formula  space group  system  functional  remark  result  expt.
ScNiSb  F-43m  -  HSE  -  theoretical band gap 0.60 eV  band gap 0.38 eV (Arrhenius fit of resistivity)
1T-VSe2  P-3m1  -  PBEsol+DMFT at 600 K with a fixed double counting, paramagnetic  -  paramagnet's gap by DMFT 0.0 eV; mass enhancement by DMFT 1.70; electronic heat capacity coefficient γ by DMFT, per formula unit 12.5 mJ/(mol K²); largest instantaneous local moment along one axis by DMFT 1.95 μB; paramagnet's largest lasting local moment along one axis by DMFT 0.70 μB  -
ScPt3Al  Cmmm  -  the RPA on formation and cohesion (on r²SCAN's orbitals)  -  formation energy by the RPA -1.10 eV per atom; cohesive energy by the RPA 5.88 eV per atom  -
GeW2O7  C2/c  -  r²SCAN+U+rVV10  -  density 8.52 g/cm³; energy above competing phases 57 meV/atom  -
PdSiS3  Pmma  -  HSE06 with spin-orbit coupling  -  theoretical band gap 2.07 eV  -
Ti11B18C2  Immm  -  r²SCAN  -  formation energy -1.03 eV per atom  -
CsPaSe3  Pm-3m  -  DD-r²SCANH with spin-orbit coupling  -  excess of the least direct gap over the band gap by DD-r2SCANH 0.00 eV  -
CrV2O7  C2/c  -  r²SCAN  -  formation energy -2.34 eV per atom  -
Pd2HfTaSe6  C2/m  -  r²SCAN+rVV10  -  volume 23.0 Å³ per atom  -
SrCoO2F  P2_1  -  HSE  -  formation energy -2.47 eV per atom  -
Pd2S  P-4m2  treated as non-magnetic  r²SCAN+rVV10  -  density 8.19 g/cm³; cohesive energy 4.15 eV/atom; states at Fermi level 0.216 per eV per atom  -
Ba2HfOS3  Cmcm  -  r²SCAN  -  theoretical least direct gap 2.38 eV  -
CrTc2O2F7  C2/c  (100) surface  r²SCAN+U  may be polar  surface energy 1.00 J/m²  -
SrIrGa  P4/nmm  start: HSE06  G0W0 from HSE06 with spin-orbit coupling  -  margin of the class by G0W0 0.36 eV; inversion energy by G0W0 (negative if inverted) 0.36 eV; lasting inversion energy by G0W0 0.36 eV  -
MnFe2TcO6  R3  -  PBEsol with spin-orbit coupling, self-consistent  -  self-consistent anisotropy constant K in PBEsol 0.61 MJ/m³; self-consistent anisotropy energy per magnetic atom in PBEsol 0.102 meV  -
Fe2Pt  I4/mmm  -  r²SCAN with spin-orbit coupling in second variation  -  orbital moment of the most magnetic atom in r2SCAN 0.038 μB  -
Co2Te3  P-31c  double counting: fixed, bands: pbesol, kelvin: 600  PBEsol+DMFT at 600 K with a fixed double counting  -  magnetic ions' share of the states at the poorer edge of the gap by DMFT, taken as 0 if there is no gap or a wide band sets it 0.00 %  -
Cu2Sb-type manganese aluminum germanide  P4/nmm  -  GGA-PBEsol  -  volume 14.4 Å³ per atom  volume 15.15 Å³/atom (diffraction)
Cu2AlS3  Cc  -  r²SCAN  -  formation energy -0.75 eV per atom  -
Cu2VO3  P2_1  -  r²SCAN+U  the magnetic order is undecided  largest atomic moment 1.41 μB; magnetisation 0.17 T; lead of parallel spins over the best other order -29 meV per magnetic atom  -
Mo2O3  Pbcn  -  r²SCAN+U  -  shear modulus 71 GPa; Young's modulus 191 GPa  -
LaBN2  P-1  -  r²SCAN+rVV10  -  formation energy -1.62 eV per atom  -
YMnNi2Ge2  P-3m1  -  r²SCAN  -  magnetic moment 0.00 μB per atom  -
zinc germanium dinitride (ZnGeN2)  I-42d  -  r²SCAN  -  formation energy -0.33 eV per atom  -